1. NbWO4 (space group P-6m2): PBE+D3(BJ) density 7.941 g/cm³, mean distance to the nearest neighbour 2.061 Å, lattice constant a 2.895 Å, lattice constant c 9.817 Å, mean distance from the O site to its 3 nearest neighbours 2.061 Å
2. MoW₂N₃ (space group No. 38), +3% biaxial strain parallel to (010), zero out-of-plane strain: DFT-PBE (remark: doubtful) energy relative to the unstrained cell 47.18 meV/atom
3. ordered Si₀.₃₇₅Ge₀.₆₂₅ (space group No. 215), -1% (001) biaxial strain: GLLB-SC calculated band gap 0.47 eV
4. cubic RuBaO₃: AM05 (remark: doubtful) longitudinal speed of sound in a polycrystal 6.298 km/s, transverse speed of sound in a polycrystal 3.498 km/s, elastic Debye temperature 497.4 K
5. cadmoselite (CdSe): bond-order (force field) volume 27.6 Å³ per atom [measured: volume 28.05 Å³/atom (diffraction)]
6. Y₅Si₃ (space group No. 193): PET-OMAD-S (machine-learned potential) volume 23.9 Å³ per atom
7. Mg2SSe (space group P-4m2): DFT-PBEsol density 2.730 g/cm³, mean distance to the nearest neighbour 2.486 Å, lattice constant a 4.098 Å, lattice constant c 5.783 Å, mean distance from the Mg site to its 4 nearest neighbours 2.508 Å
8. K2CuF4 (space group P21/c): r2SCAN+D3(BJ) (remark: doubtful) hole mass (harmonic mean over directions) 7.178 m_e
9. NbSe₂, two-dimensional (2D) nanosheet: DFT-PBEsol mean distance to the nearest neighbour 2.588 Å, height between the outermost atoms 3.345 Å, lattice constant a 3.421 Å, mean distance from the Nb site to its 6 nearest neighbours 2.588 Å
10. AlPd₃Ti₂Cl₂ (space group No. 119): r2SCAN+rVV10 (remark: doubtful: it includes the strain energy of another functional's geometry) energy of formation -0.80 eV per atom
11. cristobalite-type GeO₂ (space group No. 92), +2.4% biaxial strain parallel to (001), zero out-of-plane strain: DFT-PBEsol energy relative to the unstrained cell 1.458 meV/atom, mean in-plane stress, positive in tension 0.971 GPa
12. MoZrN₂ (space group No. 123): DFT-r2SCAN density 8.051 g/cm³, mean distance to the nearest neighbour 2.227 Å, lattice constant a 3.149 Å, lattice constant c 4.476 Å, mean distance from the Zr site to its 6 nearest neighbours 2.230 Å